{"formula": "orthorhombic GeSi2O6", "sg": "C222", "xc": "GGA-PBEsol", "lattice parameter a [angstrom]": 5.143, "lattice parameter b [angstrom]": 9.045, "unit cell dimension c [angstrom]": 5.667, "mass density [g cm⁻³]": 2.832, "avg. NN distance rNN [angstrom]": 1.630, "shortest center-to-vertex distance in the Ge coordination polyhedron [angstrom]": 1.733}
{"formula": "loellingite iron diarsenide", "xc": "GGA-PBE", "lattice parameter a [angstrom]": 5.315, "lattice parameter b [angstrom]": 6.002, "unit cell dimension c [angstrom]": 2.891, "mass density [g cm⁻³]": 7.406, "avg. NN distance rNN [angstrom]": 2.365, "experiment": "a = 5.301, b = 5.986, c = 2.882 Å (diffraction, on the paper's own axes), density 7.4 g/cm³ (loellingite)"}
{"formula": "CaC2-type yttrium dicarbide", "xc": "GGA-PBE", "lattice parameter a [angstrom]": 3.677, "unit cell dimension c [angstrom]": 6.191, "mass density [g cm⁻³]": 4.479, "avg. NN distance rNN [angstrom]": 1.683, "shortest center-to-vertex distance in the C coordination polyhedron [angstrom]": 1.302, "maximum first-shell bond length around carbon [angstrom]": 1.302, "experiment": "a = 3.677, c = 6.188 Å (diffraction), density 4.53 g/cm³ (tetragonal, theoretical)"}
{"formula": "monoclinic ordered In0.75Ga0.25N", "sg": "Pm", "xc": "GGA-PBE", "lattice parameter a [angstrom]": 5.647, "lattice parameter b [angstrom]": 3.477, "unit cell dimension c [angstrom]": 6.054, "mass density [g cm⁻³]": 6.569, "avg. NN distance rNN [angstrom]": 2.073, "angle β between the conventional lattice vectors a and c [°]": 90.07}
{"formula": "orthorhombic Zr2HfPb3O9", "sg": "Cmmm", "xc": "GGA-PBEsol", "lattice parameter a [angstrom]": 5.839, "lattice parameter b [angstrom]": 17.64, "unit cell dimension c [angstrom]": 4.114, "mass density [g cm⁻³]": 8.828, "avg. NN distance rNN [angstrom]": 2.181}
{"formula": "KNbO3", "sg": "Amm2", "case": "started as Amm2", "xc": "GGA-PBE", "lattice parameter a [angstrom]": 3.983, "lattice parameter b [angstrom]": 5.789, "unit cell dimension c [angstrom]": 5.823, "mass density [g cm⁻³]": 4.452, "avg. NN distance rNN [angstrom]": 2.077, "shortest Nb–X distance (X any atom) [angstrom]": 1.872, "experiment": "a = 4.007 Å (perovskite, on the paper's own axes), density 4.59 g/cm³ (298 K)"}
{"formula": "orthorhombic TaZrSi4", "sg": "F222", "case": "uniaxially strained by +1% along [001]", "xc": "GGA-PBEsol", "lattice parameter a [angstrom]": 4.913, "lattice parameter b [angstrom]": 8.419, "unit cell dimension c [angstrom]": 8.858, "mass density [g cm⁻³]": 6.971, "avg. NN distance rNN [angstrom]": 2.607, "shortest center-to-vertex distance in the Zr coordination polyhedron [angstrom]": 2.652}
{"formula": "BaAgNi2F7", "sg": "Imma", "xc": "PBE+U", "lattice parameter a [angstrom]": 7.605, "lattice parameter b [angstrom]": 7.941, "unit cell dimension c [angstrom]": 10.69}